First-principles data

MnZn4 (Im-3m) by SevenNet-0 (machine-learned potential) (remark: not the ground state) => formation enthalpy 0.14 eV/atom
B20 CoSi (P213) by PBE0 => calculated energy band gap 0.47 eV
ordered Hf0.5Zr0.25Ti0.25O2 (P-42m), +1.2% (001) biaxial strain by MACE-MPA-0 (machine-learned potential) => average volume per atom 11.2 Å3/atom
CrFe2CoNi8 (P4/mmm) by MACE-MPA-0 (machine-learned potential) => C44 133.8 GPa
MnFe2 (Cmmm) by MS2 => electronic density of states near the Fermi level (within about 0.2 eV) 0.751 states/eV per atom, spin polarization P close to the Fermi level 32.08 %, highest spin moment of any atom 2.396 μ_B
Fe2PtNi (Pmmm) by DFT (LDA) => average volume per atom 11.8 Å3/atom
AsVSe2Te2 (P2/m) by PBE+D3(BJ) => net magnetic moment μ 0.00 μB/atom
Y3CF5 (P-62m) by DFT-PBEsol => average volume per atom 14.2 Å3/atom
InN (P-6m2) by GFN1-xTB (tight binding) (remark: doubtful: the cell is unstable against strain in DFT) => K0 109 GPa; vs measured: InN (wurtzite, P63mc): bulk modulus 126 GPa
Sn2Ga2Te5 (P-3m1) by PET-OMat-S (machine-learned potential) (remark: doubtful: it includes the strain energy of another functional's geometry) => formation enthalpy -0.21 eV/atom
TiNb2N3 (C2/c) by DFT (r2SCAN) => electronic density of states near the Fermi level (within about 0.4 eV) 0.373 states/eV per atom, ΔE relative to the C2/m configuration 5.171 meV/atom
TaCrMoC3 (P3m1), -2% (0001) biaxial strain by DFT (r2SCAN) => net magnetic moment μ 0.33 μB/atom
CuAu (Pm-3m) by DFT-PBEsol => average volume per atom 14.4 Å3/atom; vs measured: CuAu (P4/mmm): volume 14.39 Å³/atom (diffraction)
ordered Cu3Ta0.5Nb0.5Te4 (P-42m), -0.8% (110) biaxial strain by DFT-PBEsol => average volume per atom 24.9 Å3/atom
ordered TiNiGe0.5Si0.5 (P21/m), +1% (010) biaxial strain by DFT (r2SCAN) => total energy per atom referenced to zero strain 2.266 meV/atom, mean in-plane stress σ∥ (positive = tensile) 2.759 GPa
HfZrTi4N6 (C2/m), +1.6% uniaxial strain along [001] by DFT (r2SCAN) => d_max from Zr to its first coordination shell 2.254 Å, average transverse strain -0.367 %
ZrSi5N8 (Pm), +1.5% biaxial strain in the (010) plane by DFT-PBE => calculated energy band gap 2.36 eV
ordered Mg0.5Zn0.5GeO3 (R3) by rigid-ion Morse (force field) (remark: without LO-TO splitting) => ω_max(Γ) 865 1/cm
double perovskite Ba2MgWO6 (Fm-3m), -4.5% uniaxial strain along [001], other dimensions held by MACE-MPA-0 (machine-learned potential) => total energy per atom referenced to zero strain 19.54 meV/atom, longitudinal stress in uniaxial tension (+) or compression (−) -10.98 GPa
ordered CdS0.75Se0.25 (P3m1) by DFT-PBEsol => calculated direct gap Eg,dir 0.689 eV
TiNbO4 (I-4m2), +0.8% strain applied along the [110] axis by TPSS => electronic density of states near the Fermi level (within about 0.2 eV) 0.519 states/eV per atom, spin polarization P close to the Fermi level 73.23 %, highest spin moment of any atom 0.471 μ_B
AlBN2 (P3m1), at 8 gigapascals by DFT-PBE => calculated direct gap Eg,dir 5.277 eV
CdSb (Pbca), +1.5% equibiaxial strain in (001), other strain components zero by DFT-PBE => mean nearest-neighbor separation 2.874 Å, shortest center-to-vertex distance in the Sb coordination polyhedron 2.864 Å, d_max from Sb to its first coordination shell 3.222 Å
TiSiC2 (P3m1), -1% (0001) biaxial strain by PET-OMat-S (machine-learned potential) => minimum optical phonon frequency ω_min at the Γ point (imaginary modes negative) 180.1 1/cm
ordered In0.2Al0.8P0.4As0.6 (R3m), +1% strain applied along the [0001] axis by PBE+D3(BJ) => average electron effective mass 0.36 m_0
orthorhombic LaScO3, +3% strain applied along the [001] axis by DFT-PBEsol => average volume per atom 13.2 Å3/atom; vs measured: unstrained LaScO3 (Pnma): volume 13.31 Å³/atom (diffraction)
ordered SrHf0.5Zr0.5O3 (I4/m) by DFT-PBE => calculated energy band gap 3.82 eV
HfV2H4 (I41/a), +2% equibiaxial strain in (100), other strain components zero by DFT-PBE (remark: doubtful) => total energy per atom referenced to zero strain 7.112 meV/atom
ZrWTe8 (P422) by MACE-MPA-0 (machine-learned potential) => formation enthalpy -0.34 eV/atom
HfNiSi2 (Pmn21) by DFT (LDA) (remark: doubtful: it includes the strain energy of another functional's geometry) => formation enthalpy -0.66 eV/atom
GeSc2Te4, sheet, εxx = +2.4%, other strain components zero, x ∥ shortest lattice vector by DFT-PBEsol => EA 4.56 eV
SnGeSi2O8 (Cmmm) by MACE-MPA-0 (machine-learned potential) => average volume per atom 9.5 Å3/atom